Computed values

soda niter (sodium nitrate) by DFT-PBE => volume 13 Å³/atom [measured: volume = 12.28 Å³/atom (diffraction)]
B-tantalum pentoxide by DFT (r2SCAN) => density 8.714 g/cm³, mean distance to the nearest neighbour 1.896 Å, lattice constant a 12.85 Å, lattice constant b 4.873 Å, lattice constant c 5.542 Å, β of the conventional cell 103.8 ° [measured: a = 12.785, b = 4.854, c = 5.528 Å (X-ray powder diffraction, on the paper's own axes); Ta2O5 (phase not stated): density = 8.02 g/cm³]
Ge1 O8 Si2 Zr1 in Cmm2 by SevenNet-0+D3(BJ) (machine-learned potential) => volume 10 Å³/atom
LiCoPO4 in Pnma, +1.5% uniaxial strain along [010] by DFT-PBE => volume 10 Å³/atom [measured: unstrained LiCoPO4 (Pnma): volume = 10.15 Å³/atom (298 K, diffraction)]
CaSb2O6 (calcium metaantimonate) in P-31m, on the lattice of PbSb2O6 by HSE06@PBE => calculated band gap 4.1 eV [measured: unstrained CaSb2O6 (layered structure, P-31m): band gap = 3.6 eV]
InGaS2 in P-6m2 by optB88-vdW (remark: without LO-TO splitting) => highest zone-center phonon 313 cm-1
InS (indium monosulfide), 2D form, +1% biaxial strain in its plane by PW91 => ionization potential 5.8 eV
Mn2STe in Cm, on the lattice of Cd2STe by DFT-PBE => hole mass (harmonic mean over directions) 0.220 m_e, largest spin moment on one atom 4.466 μB